Simulation summary

Crystal, Symmetry, Case, Method, Remark, Result, expt.
CaZn2P2 (calcium zinc phosphide), P-3m1, -, HSE06@PBE, -, computed minimum vertical band gap 1.906 eV, -
Sc-Y compound Sc2Y, R-3m, -, PBEsol, -, "mass density 3.837 g/cm³; average nearest-neighbour interatomic distance 3.223 Å; lattice parameter along the a axis 3.349 Å; cell parameter along the c axis 23.90 Å; ⟨dNN⟩ (Sc site, 12-fold coordination) 3.302 Å", -
VNbO4 (vanadium niobium oxide), Pc, +1.6% biaxial strain in the (001) plane, r2SCAN, -, total magnetic moment per atom 0.33 μB per atom, -
VSnS4 (vanadium tin sulfide), P-3m1, -, r2SCAN, -, total magnetic moment per atom 0.17 μB per atom, -
Ba2Sr2Mn3O10 (barium strontium manganese oxide), I4/mmm, -, PBE+U, -, average volume per atom 13.1 A^3/atom, -
SnS2 (tin sulfide), I4/m, +1.5% uniaxial strain along [001], HSE06@PBE, -, computed minimum vertical band gap 1.023 eV, unstrained SnS2 (P-3m1): smallest direct gap = 2.88 eV (optical measurement)
NaIO2F2, Cmcm, -1.2% biaxial strain in the (010) plane, PET-MAD-S 1.6 (machine-learned potential), -, strain energy 1.447 meV/atom; avg. in-plane stress (+ = tension) -1.294 GPa, -
MgHgZnTe3, Imm2, -2% uniaxial strain along [010], PBEsol, -, average volume per atom 31.5 A^3/atom, -
Ta-Cu-Al compound TaCuAl10, R-3, -1% uniaxial strain along [0001], EAM (force field), doubtful: it relaxed to a cell whose proportions differ from the given one's by over 8%, "strain energy 0.483 meV/atom; uniaxial stress (+ tensile, − compressive) -0.944 GPa", -
MgZnO2, R-3m, -1% uniaxial strain along [0001], PET-OMAD-S (machine-learned potential), -, "strain energy 0.844 meV/atom; uniaxial stress (+ tensile, − compressive) -2.797 GPa", -
KCuH2O2, C2, at 2.5 GPa, PW91, -, electron effective mass m* 0.79 m0, -
ordered Sn0.5Ge0.5Bi2Te4, -, "nanosheet, -1% uniaxial strain along a shortest lattice vector", PBEsol, -, in-plane transverse strain 0.240 %, -
FeNi2B3 (iron nickel boride), C2/m, +1.5% shear strain between [100] and [010], PBE, -, average nearest-neighbour interatomic distance 1.957 Å; min. Fe–1NN distance 2.115 Å; longest Fe bond length in the first coordination shell 2.155 Å, -
ordered In0.5Al0.5N, P-6m2, -, PBE, -, electron effective mass m* 0.13 m0, -
Co-Au-In compound CoAuIn4, R-3m, +2.4% biaxial strain in the (10-10) plane, PBE, -, lattice parameter along the a axis 4.488 Å; cell parameter along the c axis 23.05 Å; mass density 8.663 g/cm³; average nearest-neighbour interatomic distance 2.697 Å; min. In–1NN distance 2.649 Å; longest In bond length in the first coordination shell 3.231 Å, -
Na2ZnSnO4, P1, -, LDA, -, electron effective mass m* 0.30 m0, -